{"formula": "trigonal CuCo2", "sg": "P-3m1", "case": "+2% biaxial strain in the (0001) plane", "xc": "GGA-PBE", "net magnetization [μ_B/atom]": 1.06}
{"formula": "tetragonal MnNi", "sg": "P4/mmm", "case": "-1.5% uniaxial strain along [001]", "xc": "GGA-PBEsol", "net magnetization [μ_B/atom]": 0.00}
{"formula": "hexagonal Ru6ZrSi6", "sg": "P6/mmm", "xc": "TPSS", "remark": "doubtful", "net magnetization [μ_B/atom]": 0.07}
{"formula": "orthorhombic PdCo2", "sg": "Immm", "xc": "GGA-PBEsol", "net magnetization [μ_B/atom]": 1.26}
{"formula": "Sn3VS8", "case": "2D form, +1.5% biaxial strain in its plane", "xc": "RPBE", "remark": "doubtful: the cells may be in different spin or electronic states, so their differences needn't come from the stated change", "net magnetization [μ_B/atom]": 0.08}
{"formula": "monoclinic NiPdBa2F9", "sg": "P21", "xc": "PBE+U", "net magnetization [μ_B/atom]": 0.00}
{"formula": "orthorhombic CuAg2Co", "sg": "Pmm2", "case": "at 6 GPa", "xc": "GGA-PBE", "net magnetization [μ_B/atom]": 0.39}
{"formula": "trigonal PtVSSe3", "sg": "P3m1", "xc": "PBEsol+D3(BJ)-ATM", "net magnetization [μ_B/atom]": 0.21}
{"formula": "Fe2Co2PdPtMnNi", "sg": "R3m", "case": "at 6 GPa", "xc": "optB86b-vdW", "net magnetization [μ_B/atom]": 1.71}
{"formula": "vanadium(IV) selenide", "case": "2D form", "xc": "DFT-LDA", "net magnetization [μ_B/atom]": 0.00}
{"formula": "hexagonal MoCr2N3", "sg": "P-62c", "xc": "r²SCAN", "remark": "doubtful", "net magnetization [μ_B/atom]": 0.50}
{"formula": "hexagonal PtMnGe", "sg": "P63/mmc", "xc": "DFT-LDA", "net magnetization [μ_B/atom]": 1.14, "measured": "PtMnGe (P-62c): saturation moment per atom 1.1 μB (powder, 1.8 K, SQUID magnetometry)"}
{"formula": "cubic AlRuY2O6", "sg": "Fm-3m", "xc": "LAK", "net magnetization [μ_B/atom]": 0.10}
{"formula": "monoclinic Co5Ru", "sg": "C2/m", "case": "-3% biaxial strain in the (100) plane", "xc": "LDA (VWN)", "net magnetization [μ_B/atom]": 0.92}
{"formula": "CoPdGe", "sg": "P4/nmm", "xc": "LAK", "net magnetization [μ_B/atom]": 0.31}
{"formula": "NaMn7O7F", "sg": "P3m1", "case": "+1.6% uniaxial strain along [0001]", "xc": "PBE0", "remark": "not the ground state", "net magnetization [μ_B/atom]": 2.19}